Computed values

compound & symmetry & case & method & remark & result & experiment \\
\hline
Ni$_{2}$CuSn & #225 & under 4 GPa & r2SCAN & - & atomic volume 12.7 Å3/atom & Ni2CuSn (Fm-3m) at ambient pressure: volume 13.05 Å³/atom (diffraction) \\
Cd$_{2}$Hg$_{3}$S$_{5}$ & #160 & uniaxial [1$\bar{1}$00] strain of +2.4% & PET-MAD-S 1.6 (machine-learned potential) & - & energy relative to the unstrained structure 1.727 meV/atom; σ$_{uniaxial}$ (tensile > 0) 0.944 GPa & - \\
Ca$_{2}$C$_{3}$ & #58 & - & MACE-MPA-0 (machine-learned potential) & - & atomic volume 16.7 Å3/atom & - \\
Ta5Nb2 & I4/mmm & -3% biaxial strain in the (001) plane & r2SCAN & - & lattice parameter along the a axis 3.204 Å; c 24.03 Å; crystal density 14.68 g/cc; average nearest-neighbor distance ⟨d$_{NN}$⟩ 2.837 Å; minimum first-shell distance around Ta 2.839 Å; distance from tantalum to the furthest atom in its first coordination sphere 2.852 Å & - \\
Ag$_{2}$Zn$_{2}$AlGaS$_{6}$ & #1 & - & DD-RSH-CAM+SOC & - & theoretical lowest direct band-gap energy E$_{dir}$ 2.729 eV & - \\
Co$_{2}$PtNi & #47 & - & r2SCAN & - & minimum optical phonon frequency ω$_{min}$ at the Γ point (imaginary modes negative) 106.3 1/cm & - \\
Ru$_{3}$Ni$_{5}$ & #65 & cell parameters taken from Fe$_{3}$Ni$_{5}$ & r2SCAN & - & DOS near E$_{F}$ (about ±0.2 eV) 1.361 states/eV per atom & - \\
Mg3LiAg2 & P4/mmm & - & SevenNet-0 (machine-learned potential) & - & bulk modulus K 44 GPa & - \\
MnCoBi$_{3}$ & #65 & - & r2SCAN+rVV10 & - & DOS near E$_{F}$ (about ±0.2 eV) 0.512 states/eV per atom; near-E$_{F}$ spin polarization -11.51 %; max. atomic spin moment m$_{s}$ 4.006 μB & - \\
C$_{18}$H$_{10}$Cl$_{2}$O$_{2}$Te$_{2}$ & #2 & - & r2SCAN+D3(BJ) & - & atomic volume 12.0 Å3/atom & - \\
Co3Pt2 & P-3m1 & - & PBEsol & - & E$_{form}$ 0.08 eV atom⁻¹ & - \\
In$_{3}$Al$_{2}$B$_{3}$P$_{8}$ & #16 & - & r2SCAN & doubtful & effective mass of electrons 0.29 m0 & - \\
VAu$_{3}$ & #221 & cell parameters taken from VPt$_{3}$ & HSE06 & - & magnetization M 0.85 μ_B/atom & - \\
Zr$_{3}$TaIn$_{2}$C$_{2}$ & #156 & - & RPA@r2SCAN & - & E$_{form}$ -0.73 eV atom⁻¹ & - \\
Pb$_{2}$Mg$_{6}$Se$_{4}$Te$_{3}$S & #42 & (001) in-plane biaxial strain of -3% & r2SCAN & - & theoretical lowest direct band-gap energy E$_{dir}$ 1.704 eV & - \\
TaNb3Mo3Al & R3 & +0.75% biaxial strain in the (11-20) plane & MACE-MPA-0 (machine-learned potential) & - & atomic volume 17.1 Å3/atom & - \\